DFT results

We ran SevenNet-0 (machine-learned potential) on BiIn in Fm-3m (remark: without LO-TO splitting) and found that its ω_max(Γ) is 57 cm⁻¹.
We ran LDA on rock-salt CdTe in Fm-3m (+1% biaxial strain parallel to (001)) and found that its average electron speed at the Fermi level is 5.557 10⁵ m/s.
When TaNbN2 in P3m1 is calculated with MACE-MPA-0 (machine-learned potential) (remark: without LO-TO splitting), the ω_max(Γ) is 480 cm⁻¹.
We ran PW91 on V2ZnAl in P4/mmm and found that its electronic density of states near the Fermi level (within about 0.2 eV) is 0.728 states/eV per atom and its average electron speed at the Fermi level is 2.801 10⁵ m/s.
When CoZn4O5 in P3m1 is calculated with PBE+U, the unit-cell edge length a is 3.286 Å and the c-axis lattice parameter is 26.49 Å.
We ran SevenNet-0 (machine-learned potential) on Nb2TaRb3O9 in Cm and found that its V/N is 14.1 A^3/atom.
When ZnMnTe2 in R-3m is calculated with r2SCAN, the electronic density of states near the Fermi level (within about 0.2 eV) is 0.433 states/eV per atom, the average electron speed at the Fermi level is 5.328 10⁵ m/s, the spin polarization around the Fermi energy is 14.54 % and the largest atomic spin magnetic moment is 4.118 Bohr magnetons.
When an isolated sheet of SiV2MoO10 is calculated with PBEsol, the unit-cell edge length a is 6.173 Å, the average nearest-neighbor distance ⟨d_NN⟩ is 1.667 Å, the geometric thickness (center to center of the outermost atoms) is 6.022 Å, the d_min(Si–first shell) is 1.657 Å and the longest Si bond length in the first coordination shell is 1.657 Å.
When AlScN2 in P4/mmm (P = 3 GPa) is calculated with PBE0, the calculated band gap is 2.54 eV.
When Cu2S in Pn-3m is calculated with r2SCAN, the K_0 is 72 GPa.
When MoW3S8 in P-6m2 (+4.5% biaxial strain parallel to (0001)) is calculated with GFN1-xTB (tight binding) (remark: doubtful: the gap is so narrow that the bands may be crossed or inverted), the calculated band gap is 0.06 eV. In the lab, Mo0.25W0.75S2 (alloy, P63/mmc) shows a band gap of 2.27 eV (1 layer, 300 K, scanning tunnelling spectroscopy).
We ran PBE on AlIn4P3As2 in R3m (-2.4% biaxial strain parallel to (0001)) and found that its calculated band gap is 0.26 eV.
When MoReSSe3 in P3m1 is calculated with PBE+D3(BJ), the calculated band gap is 0.00 eV.
When Y2Cl3 in C2/m is calculated with r2SCAN, the calculated band gap is 0.93 eV. In the lab, it shows an optical gap of 1.14 eV (at room temperature, from optical reflectance, on a pressed powder).
We ran PBE on MnTe in P63/mmc (P = 16 GPa) (remark: doubtful: a missing or small moment may come from starting with too little spin, or none) and found that its V/N is 16.1 A^3/atom. When MnTe (Fm-3m) at ambient pressure is measured, the volume is 26.73 Å³/atom (diffraction).
We ran PBE on GaSc3Cu2O8 in R-3m and found that its V/N is 11.8 A^3/atom.